Calculated properties

monoclinic Cd<sub>2</sub>HgS<sub>3</sub> (Cc) by r2SCAN+rVV10 → slope of ω(P) for the highest-energy phonon 6.8 cm-1/GPa, mode Grüneisen parameter γ of the highest optical phonon 1.43, lowest mode Grüneisen parameter γ<sub>i</sub>, excluding modes below 50 cm-1 -1.0, B 63 GPa
MnGa2S4 (I-4) by r2SCAN → slope of ω(P) for the highest-energy phonon 8.7 cm-1/GPa, mode Grüneisen parameter γ of the highest optical phonon 1.09, lowest mode Grüneisen parameter γ<sub>i</sub>, excluding modes below 50 cm-1 0.0, B 44 GPa
Ba3Sc2O6 (I4/mmm) by r2SCAN → slope of ω(P) for the highest-energy phonon 3.2 cm-1/GPa, mode Grüneisen parameter γ of the highest optical phonon 0.52, lowest mode Grüneisen parameter γ<sub>i</sub>, excluding modes below 50 cm-1 0.35, B 102 GPa
In3AlP4 (P-43m) by r2SCAN → slope of ω(P) for the highest-energy phonon 8.6 cm-1/GPa, mode Grüneisen parameter γ of the highest optical phonon 1.62, lowest mode Grüneisen parameter γ<sub>i</sub>, excluding modes below 50 cm-1 -1.4, B 74 GPa
monoclinic IrZnBa<sub>3</sub>O<sub>6</sub> (C2/c) by r2SCAN (remark: In frozen waves, with the same functional and other k-points, the mode nearest to the one at 584 cm⁻¹ lies at 546, so that frequency is doubtful) → slope of ω(P) for the highest-energy phonon 5.3 cm-1/GPa, mode Grüneisen parameter γ of the highest optical phonon 0.82, lowest mode Grüneisen parameter γ<sub>i</sub>, excluding modes below 50 cm-1 -5.2, B 95 GPa
tetragonal AuCl (I4<sub>1</sub>/amd) by r2SCAN+rVV10 → slope of ω(P) for the highest-energy phonon 8.7 cm-1/GPa, mode Grüneisen parameter γ of the highest optical phonon 0.60, lowest mode Grüneisen parameter γ<sub>i</sub>, excluding modes below 50 cm-1 -2.3, B 23 GPa
beta-CuNa<sub>2</sub>P<sub>2</sub>O<sub>7</sub> by r2SCAN → slope of ω(P) for the highest-energy phonon 7.6 cm-1/GPa, mode Grüneisen parameter γ of the highest optical phonon 0.29, lowest mode Grüneisen parameter γ<sub>i</sub>, excluding modes below 50 cm-1 -1.1, B 47 GPa
orthorhombic Y<sub>2</sub>B<sub>3</sub>C<sub>2</sub> (Cmmm) by r2SCAN → slope of ω(P) for the highest-energy phonon 7.5 cm-1/GPa, mode Grüneisen parameter γ of the highest optical phonon 0.72, lowest mode Grüneisen parameter γ<sub>i</sub>, excluding modes below 50 cm-1 0.3, B 152 GPa
tetragonal EuRu2As2 (I4/mmm, tetragonal) by r2SCAN → slope of ω(P) for the highest-energy phonon 2.0 cm-1/GPa, mode Grüneisen parameter γ of the highest optical phonon 0.46, lowest mode Grüneisen parameter γ<sub>i</sub>, excluding modes below 50 cm-1 -0.5, B 63 GPa
hexagonal PtY<sub>2</sub>Si<sub>3</sub> (P6/mmm) by r2SCAN → slope of ω(P) for the highest-energy phonon 6.4 cm-1/GPa, mode Grüneisen parameter γ of the highest optical phonon 1.46, lowest mode Grüneisen parameter γ<sub>i</sub>, excluding modes below 50 cm-1 0.8, B 111 GPa
tetragonal Mn<sub>3</sub>Ge by r2SCAN → slope of ω(P) for the highest-energy phonon 4.1 cm-1/GPa, mode Grüneisen parameter γ of the highest optical phonon 1.76, lowest mode Grüneisen parameter γ<sub>i</sub>, excluding modes below 50 cm-1 1.11, B 120 GPa; vs measured: Mn3Ge (hexagonal, P63/mmc): bulk modulus = 66 GPa (resonant ultrasound spectroscopy)
2H-WS2 (P63/mmc) by r2SCAN+rVV10 → slope of ω(P) for the highest-energy phonon 3.5 cm-1/GPa, mode Grüneisen parameter γ of the highest optical phonon 0.33, lowest mode Grüneisen parameter γ<sub>i</sub>, excluding modes below 50 cm-1 0.15, B 41 GPa; vs measured: bulk modulus = 61 GPa
orthorhombic-I ZrO<sub>2</sub> by r2SCAN → slope of ω(P) for the highest-energy phonon 4.0 cm-1/GPa, mode Grüneisen parameter γ of the highest optical phonon 1.13, lowest mode Grüneisen parameter γ<sub>i</sub>, excluding modes below 50 cm-1 0.36, B 224 GPa; vs measured: bulk modulus = 290 GPa (OI)
Ni4TiGeO8 (F-43m) by r2SCAN+U → slope of ω(P) for the highest-energy phonon 4.4 cm-1/GPa, mode Grüneisen parameter γ of the highest optical phonon 1.15, lowest mode Grüneisen parameter γ<sub>i</sub>, excluding modes below 50 cm-1 0.05, B 201 GPa
V2P (Pnma) by r2SCAN → slope of ω(P) for the highest-energy phonon 3.6 cm-1/GPa, mode Grüneisen parameter γ of the highest optical phonon 1.53, lowest mode Grüneisen parameter γ<sub>i</sub>, excluding modes below 50 cm-1 1.42, B 218 GPa
tetragonal Ag<sub>2</sub>CaGe<sub>2</sub> (I4/mmm) by r2SCAN → slope of ω(P) for the highest-energy phonon 6.3 cm-1/GPa, mode Grüneisen parameter γ of the highest optical phonon 1.75, lowest mode Grüneisen parameter γ<sub>i</sub>, excluding modes below 50 cm-1 1.75, B 73 GPa